Calculated properties

With vdW-DF2, we obtain for hexagonal WMoO2S2 in P-6m2, #187 a mean density of states in a window of roughly ±0.2 eV centred on EF of 0.170 states/eV per atom, a G_Hill of 30.66 GPa, a VRH Young's modulus of 80.09 GPa, an elastic stiffness constant C11 of 266.8 GPa, an elastic stiffness constant C12 of 76.37 GPa and an elastic stiffness constant C13 of 13.45 GPa.

Calculations on NiSi2 in Fm-3m (+2% biaxial strain in the (001) plane) with PET-MAD-S 1.6 (machine-learned potential) yield a volume of 13.2 A^3/atom. When unstrained NiSi2 (Fm-3m) is measured, the volume is 13.17 Å³/atom (diffraction).

With PBEsol, we obtain for a sheet of TaWTe4 (strained +2% along both in-plane axes) a calculated E_gap of 0.00 eV.

Calculations on tetragonal Cu2InGaSe4 in I-4, #82 (ε_biax = +3% in the (001) plane, all other strains zero) with CHGNet 0.3.0 (machine-learned potential) yield an energy difference ΔE with respect to the unstrained lattice of 14.94 meV atom⁻¹ and an average in-plane stress (tensile positive) of 3.066 GPa.